First-principles data

Q: What does PBEsol give for disodium hexafluorozirconate (P-31m)?
A: The lattice constant a is 5.514 Å and the lattice constant c is 4.808 Å.

Task: estimate the r2SCAN+rVV10 result for Zn on the Na site in KNaOsCl₆ (P312) (1 out of 6).
Answer: net spin moment of the cell 11 μB and largest spin moment on one atom 1.334 μB

Q: What does HISS give for a neutral Sr interstitial in SrHfCu4Al2 (P-6m2) (32-atom cell)?
A: The density of states within about 0.4 eV of the Fermi level is 0.301 states/eV per atom.

Task: estimate the PBEsol result for CuHg2GaTeS3 (Cm).
Answer: energy of mixing from CuHg2GaS4 and CuHg2GaTe4 in the I-42m structure 22.48 meV/atom

Q: What does LDA give for a neutral Cu vacancy defect in Ba₃Mg₂Cu₂Sb₄ (P-3m1) (calculated in a cell of 44 atoms) (remark: doubtful: the moment doesn't fit the electron count, so bands are partly filled on this k-mesh)?
A: The theoretical gap between filled and empty levels is 0.000 eV.

Task: estimate the r2SCAN+D4 result for In on the Zn site in RbLiZnO₂ (C2/m) (1 out of 6).
Answer: substitution energy 1.64 eV

Q: What does LDA give for a neutral C vacancy defect in YFeC (P4₂/mmc) (calculated in a cell of 24 atoms)?
A: The density of states within about 0.4 eV of the Fermi level is 0.951 states/eV per atom, the spin polarisation near the Fermi level is -43.41 %, the net spin moment of the cell is 11.28 μB and the largest spin moment on one atom is 2.454 μB.

Q: What does r²SCAN give for TiNb₂Ru₆Al₃ (Immm)?
A: The energy of formation is -0.79 eV/atom.

Task: estimate the SevenNet-0 (machine-learned potential) result for N on the O site (3-fold site) in MgRh₂BiO₆ (R3) (1 out of 24).
Answer: substitution energy 3.21 eV

Task: estimate the MS-PBEl result for Bi on the Sb site in Ca₅Sb₃ (P6₃/mcm) (1 out of 12).
Answer: density of states within about 0.4 eV of the Fermi level 0.267 states/eV per atom

Task: estimate the PBEsol result for a neutral Ga-on-Sb antisite in gallium(III) antimonide (P4₂/mnm) (supercell of 32 atoms, under gallium-rich conditions) (remark: doubtful).
Answer: defect formation energy 0.87 eV

Task: estimate the LDA result for La₂Au₇Al₃ (P2/m).
Answer: density of states within about 0.4 eV of the Fermi level 0.469 states/eV per atom

Q: What does LDA give for TiNiAl₆(0 1 0) (C2/m) (9.8 Å thick film) (remark: doubtful: it includes the strain energy of another functional's geometry)?
A: The surface energy is 1.60 J/m2.

Q: What does r2SCAN+D3(BJ)-ATM give for BeZn₃S₂Se₂(11-20) (R3m) (3.8 Å thick film)?
A: The ionization energy is 6.35 eV.

Task: estimate the PET-OMat-S (machine-learned potential) result for CdVO₃ (Pnma).
Answer: volume 14.2 Å³/atom
As measured, it has a volume of 13.39 Å³/atom (diffraction).

Task: estimate the SevenNet-l3i5+D3(BJ) (machine-learned potential) result for RbNaPtC₆N₆ (P312).
Answer: shear modulus (Hill average) 6.04 GPa, Young's modulus (Hill average) 16.21 GPa, highest zone-centre vibration of the computed cell 2254 cm⁻¹, energy of mixing from Na2PtC6N6 and Rb2PtC6N6 in the P-31m structure 10.61 meV/atom, Poisson's ratio (Hill average) 0.342 and longitudinal speed of sound in a polycrystal 3.135 km/s

Task: estimate the HSE06 result for Pb on the Al site in D0c Pt₃Al (1 out of 8).
Answer: substitution energy 2.73 eV

Task: estimate the HSE06 result for SrPd3CuAg (P63/mmc) (remark: doubtful: it includes the strain energy of another functional's geometry).
Answer: energy of formation -0.43 eV/atom

Task: estimate the PBEsol result for Sr₂AgCu₃As₄ (P-4m2).
Answer: density of states within about 0.4 eV of the Fermi level 0.326 states/eV per atom

Task: estimate the r²SCAN result for Si on the Ge site in a sheet of TaGeTe₄ (1 out of 6) (remark: doubtful: the cells may differ in a second way, such as a distortion that only some of them made, so their differences needn't come from the stated change).
Answer: density of states within about 0.4 eV of the Fermi level 0.316 states/eV per atom

Q: What does HSE06 give for LaFeAl₄(0 0 1) (Pmma) (6.9 Å thick film)?
A: The net moment is 0.40 μB/atom.

Task: estimate the HSE06 result for ScAu₅ (P-62m).
Answer: density of states within about 0.4 eV of the Fermi level 0.420 states/eV per atom

Q: What does MACE-MPA-0 (machine-learned potential) give for the (100) surface of HfCoGe (Pnma) (16.0 Å film)?
A: The surface energy is 2.19 J/m2.

Task: estimate the r²SCAN result for the (010) surface of Cd3ZnSe3Te (Cm) (6.4 Å film).
Answer: ionization energy 5.94 eV

Task: estimate the optPBE-vdW result for Li substituting for Si in SiO2 (I-42d) (12.5% Li).
Answer: theoretical widest gap near the Fermi level 4.773 eV and theoretical gap between filled and empty levels 0.000 eV
When undoped SiO2 (quartz, P3121) is measured, the band gap is 9.0 eV (approximate).

Q: What does r²SCAN give for Ta on the vanadium site in VAl₄O₇ (Cmcm) (1 out of 4) (remark: doubtful)?
A: The substitution energy is 3.00 eV.

Task: estimate the PBEsol result for a film with its surfaces parallel to the (11-20) planes of LaScSe₂ (about 12 Å thick, orientation given in the ordered crystal's axes, with lutetium in place of the outermost lanthanum).
Answer: density of states within about 0.2 eV of the Fermi level 0.567 states/eV per atom

Task: estimate the BEEF-vdW result for Nb₂GaB (P6₃/mmc).
Answer: density of states within about 0.4 eV of the Fermi level 0.321 states/eV per atom

Q: What does r²SCAN give for a neutral Cr-on-Co antisite in Cr₂Co (I4/mmm) (supercell of 27 atoms, under cobalt-rich conditions)?
A: The defect formation energy is 0.57 eV.

Q: What does HSEsol give for the (11-20) surface of La2Sc3 (R-3m) (5.1 Å film)?
A: The theoretical band gap is 0.00 eV.

Q: What does PBEsol give for the (100) surface of HfPtPdCu (I-4m2) (7.9 Å film)?
A: The density of states within about 0.2 eV of the Fermi level is 0.833 states/eV per atom.

Task: estimate the r2SCAN+D3(BJ) result for a sheet of V2MoTe6 (C2/m) (2 layers) (remark: doubtful).
Answer: density of states within about 0.2 eV of the Fermi level 0.314 states/eV per atom